ZnMgO2 in R-3m, aluminum at the zinc position, sublattice concentration 1/8 / r²SCAN / cell length a 3.004 Å / average bond length at the dopant site (6 nearest neighbors) 1.967 Å / relative change in volume per atom 0.770 %
CaFCl in P63/mmc / r²SCAN / cell length a 3.892 Å / length of lattice vector c 8.261 Å
Ti2N2O in Cc / r²SCAN / cell length a 8.746 Å / b 5.141 Å / length of lattice vector c 5.527 Å / ρ 4.431 g/cm³ / mean NN distance 1.890 Å / angle β between the conventional lattice vectors a and c 122.5 degrees
TaW2MoN4 in Amm2, C substituting for N (next to 2 Ta and 4 W), 25% C / r²SCAN / cell length a 2.849 Å / b 5.806 Å / length of lattice vector c 10.08 Å / average bond length at the dopant site (6 nearest neighbors) 2.200 Å / relative change in volume per atom 0.490 %
ZnCdO2 in P3m1, nitrogen at the oxygen position (next to 3 Cd and 1 Zn), -2.4% biaxial strain in the (0001) plane (indexed on the ordered cell), 25% N doping / GGA-PBEsol / cell length a 3.292 Å / length of lattice vector c 5.798 Å / average bond length at the dopant site (4 nearest neighbors) 2.104 Å / relative change in volume per atom 0.691 %
B1 lead telluride, selenium at the tellurium position, sublattice concentration 1/16 / r²SCAN / cell length a 6.517 Å / average bond length at the dopant site (6 nearest neighbors) 3.174 Å / relative change in volume per atom -0.947 %
Ru2NbTa in P4/mmm / GGA-PBE / cell length a 3.054 Å / length of lattice vector c 6.888 Å / ρ 12.30 g/cm³ / mean NN distance 2.723 Å / shortest interatomic distance 2.683 Å
In3Sn in Cm / GGA-PBEsol / cell length a 8.363 Å / b 5.556 Å / length of lattice vector c 4.953 Å / ρ 6.684 g/cm³ / mean NN distance 2.853 Å / angle β between the conventional lattice vectors a and c 90.24 degrees
tantalum diselenide (TaSe2) in C2/m / PBE+D3(BJ) / cell length a 13.47 Å / b 3.428 Å / length of lattice vector c 8.625 Å / ρ 8.982 g/cm³ / mean NN distance 2.556 Å / angle β between the conventional lattice vectors a and c 109.3 degrees [experiment: TaSe2 (α): density = 8.6 g/cm³]
zinc-blende mercury selenide, aluminum at the mercury position, 12.5% Al doping / GGA-PBEsol / cell length a 6.110 Å / average bond length at the dopant site (4 nearest neighbors) 2.471 Å / relative change in volume per atom -1.117 %
GaCuSSe in P3m1, arsenic at the sulfur position, 25% As doping / GGA-PBEsol / cell length a 3.846 Å / length of lattice vector c 6.421 Å / average bond length at the dopant site (4 nearest neighbors) 2.411 Å / relative change in volume per atom 0.502 %
Al6TaTi in P4/mmm, scandium at the titanium position, (001)-oriented, in-plane biaxial strain of +1%, 1 of 4 sites doped / GGA-PBE / cell length a 3.887 Å / length of lattice vector c 8.641 Å / average bond length at the dopant site (12 nearest neighbors) 2.884 Å / relative change in volume per atom 0.708 %
Sn3Ge3Si4 in R3m, phosphorus at the silicon position (site 1 of 4), 8.33% P doping / GGA-PBEsol / cell length a 4.130 Å / length of lattice vector c 50.53 Å / average bond length at the dopant site (4 nearest neighbors) 2.510 Å / relative change in volume per atom -0.174 %
Mg3S2Se in P3m1, indium at the magnesium position (next to 3 S and 1 Se), sublattice concentration 1/12 / GGA-PBEsol / cell length a 4.091 Å / length of lattice vector c 10.04 Å / average bond length at the dopant site (4 nearest neighbors) 2.674 Å / relative change in volume per atom 2.364 %
Al2O3 in R-3 / GGA-PBE / cell length a 4.850 Å / length of lattice vector c 13.56 Å / ρ 3.677 g/cm³ / mean NN distance 1.865 Å / mean nearest-neighbour (NN) distance of aluminum for a coordination number of 6 1.936 Å [experiment: Al2O3 (phase not stated): density = 3.96 g/cm³ (298 K, fiber)]
Heusler SnNi2Li / GGA-PBE / cell length a 6.009 Å / ρ 7.440 g/cm³ / mean NN distance 2.602 Å / shortest interatomic distance 2.602 Å [experiment: a = 5.963 Å (diffraction)]